Simulation summary

compound	space group	case	functional	volume [Å³/atom]	experimental value
titanium(III) sulfide	P6_3/mmc	-	r2SCAN+rVV10	17.8	-
ScTeS	C2/m	-	r2SCAN	28.4	-
Ag8Mn7TeF48	P1	-	r2SCAN+U	13.2	-
Cd3Hf5O13	R-3	-	r2SCAN	12.7	-
Mo2N3	P63/mcm	no spin	r2SCAN+rVV10	10.6	-
SrLaMgFeO5	P4mm	-	HSE06	13.2	-
Mg4Ga2N	I4_1/amd	-	r2SCAN	16.1	-
HfMn2	P63/mmc	-	r2SCAN	15.8	volume = 14.79 Å³/atom (diffraction)
Cs23AlTh12Se36	Cm	-	HSE06	38.4	-
Ti14V8SiCH3Se42	P3	-	r2SCAN+rVV10	21.3	-
CsW3Te3	P6_3/m	-	r2SCAN+rVV10	29.3	-
lambda-tantalum pentoxide	Pbam	-	r2SCAN	12.3	Ta2O5 (Pmmm): volume = 12.73 Å³/atom (diffraction)
CeThO4	P-3m1	-	r2SCAN+rVV10	13.9	-
Ti5Hg4	I4/mmm	-	r2SCAN	18.6	-
BaSc4Ir3Cu	P4/nmm	-	r2SCAN	21.0	-
Ba7Ti4O15	I4/mmm	-	r2SCAN+rVV10	14.6	-